DFT results

Ba4PbAt4 [C2/m, monoclinic], (110) face, 9.6 Å slab; HSE06; ionization potential (IP) 3.2 eV
Sc2In2S [R-3m, rhombohedral], (11-20) face, 3.5 Å slab; LDA (remark: doubtful: it includes the strain energy of another functional's geometry); specific surface energy 1.0 J/m2
Ga6AlP3As4 [Cm], neutral Al interstitial, 42-atom cell, from the pure elements; PET-OMat-S (machine-learned potential) (remark: doubtful: a label or description may not fit the structure that was computed); formation enthalpy 2.2 eV
Mo3S3Se2Te [P3m1, trigonal], neutral point defect Te_i, 36-atom supercell; r2SCANh; total spin moment m_s of the cell 0.000 μB; max. atomic spin moment m_s 0.001 μB
Sr2Ag2Ga [C2/c, monoclinic], (100) face, 10.0 Å slab; r2SCAN; workfunction 2.4 eV
Ba2Ti2O5 [P4/mmm], neutral Ba-on-Ti antisite, 36-atom cell; r2SCAN; average displacement of first-nearest-neighbor atoms away from the defect site 0.537 Å; largest displacement of a host atom 2.540 Å
CoSe [P-3m1]; r2SCAN+rVV10; DOS near E_F (about ±0.4 eV) 0.932 states/eV per atom
C54 TiSi2 [Fddd], Pd substituting for Si, 1 in 24; HSE06; DOS near E_F (about ±0.4 eV) 0.339 states/eV per atom
PtSn2 [P2_1/c, monoclinic], (010) face, 6.6 Å slab; HISS; DOS near E_F (about ±0.2 eV) 0.410 states/eV per atom
SrCd2Ge2 [I4/mmm, tetragonal], neutral point defect C_i, 25-atom supercell; PBEsol; DOS near E_F (about ±0.4 eV) 0.347 states/eV per atom
Hf3AlN [Cmcm, orthorhombic], point defect Ca_Hf (14-fold site), doped with 8.33% calcium; PBEsol; DOS near E_F (about ±0.4 eV) 0.526 states/eV per atom
La3Ru [Pnma, orthorhombic], point defect Co_Ru, 1 in every 8 substituted; r2SCAN; cell length a 7.220 Å; unit-cell parameter b 10.04 Å; c-axis lattice parameter 6.845 Å; avg. dopant–NN distance (6 neighbors) 2.898 Å; per-atom volume change ΔV/V_0 -0.538 %
SrPd2As4 [I4/mmm]; PBEsol; ΔH_f -0.4 eV atom⁻¹
Zr3FeAl3Si2 [P-62m], (10-10) surface, 22.8 Å film; r2SCAN+rVV10; specific surface energy 1.8 J/m2
Rb2NaIrBr6 [P-3m1]; vdW-DF (remark: doubtful: it includes the strain energy of another functional's geometry); ΔH_f -1.5 eV atom⁻¹
Al4NP2As [Cm, monoclinic], neutral point defect N_As, 32-atom host supercell, chemical potentials taken from the elemental phases; vdW-DF2 (remark: doubtful: it includes the strain energy of another functional's geometry); formation enthalpy -1.1 eV
RbBeF3 [P2_12_12_1, orthorhombic], neutral point defect H_i, 40-atom supercell; HSE06; calculated maximum bandgap in the neighbourhood of the Fermi energy 6.328 eV; calculated electronic gap between occupied and empty levels 6.328 eV; total spin moment m_s of the cell 1 μB
KTaO3 [Pm-3m], Cl substituting for O, 1 in 24; HSE06 (remark: doubtful: it includes the strain energy of another functional's geometry); substitutional energy 4.4 eV
FeB-type TiSi [Pnma]; HSE06; volume 15 Å³ per atom
KNaMnH6 [F-43m, cubic]; PBEsol; G_Hill 9.25 GPa; Young's modulus (Voigt–Reuss–Hill average) 23.65 GPa; ω_max(Γ) of the simulation cell 1716 1/cm; max. atomic spin moment m_s 3.039 μB; ν_H 0.279; longitudinal sound velocity v_l (polycrystalline) 4.116 km s⁻¹
As2Se3 [Pnma, orthorhombic]; r2SCAN+D3(BJ); ΔH_f -0.1 eV atom⁻¹; vs measured: As2Se3 (P21/c): formation enthalpy -85.9 kJ/mol (at 298 K, by fluorine combustion calorimetry)
V2Ru3Ge2 [R3m]; r2SCAN; volume 14 Å³ per atom
HfRhPtIn, (100) surface slab, ca. 8 Å thick, outermost indium exchanged for lead; HSE06; DOS near E_F (about ±0.2 eV) 0.558 states/eV per atom
K2CuNbSe4 [Fddd], (010) surface, 6.7 Å film; HSE06; calculated lowest direct band-gap energy E_dir 2.684 eV
Nb5V [C2/m, monoclinic], (010) face, 13.6 Å slab; PBEsol; mean nearest-neighbour distance 2.698 Å; slab thickness between the outermost nuclei 11.15 Å; shortest interatomic distance 2.625 Å
In4Al4PNAs6 [I-42m]; WC (remark: doubtful: it includes the strain energy of another functional's geometry); ΔE_mix vs. P-4m2 In2Al2PAs3 and P-4m2 In2Al2NAs3 -6.878 meV/atom
NiSe2O5 [C2/c], Fe substituting for Ni, 1 in 4; r2SCAN+rVV10; total spin moment m_s of the cell 2 μB; max. atomic spin moment m_s 3.555 μB
Rh4CuZnGa2 [P4/mmm, tetragonal], point defect Pt_Cu, 1 in every 4 substituted; OFR2 (remark: doubtful: it includes the strain energy of another functional's geometry); substitutional energy 0.6 eV
ScAl2P3 [P-6m2], neutral Al-on-Sc antisite, 24-atom cell, from the pure elements; PBEsol; formation enthalpy 2.8 eV
Ru3CoNi2Al6 [I4/mmm], neutral Co-on-Ru antisite (site 2 of 2), 24-atom cell; LDA; DOS near E_F (about ±0.4 eV) 0.341 states/eV per atom
Ba3ZnN2O [P4/mmm, tetragonal], point defect P_N, 1 in every 8 substituted; HSE06; substitutional energy -0.8 eV
Ag2Cu7 [Immm], (110) surface, 4.2 Å film; PBEsol; specific surface energy 1.4 J/m2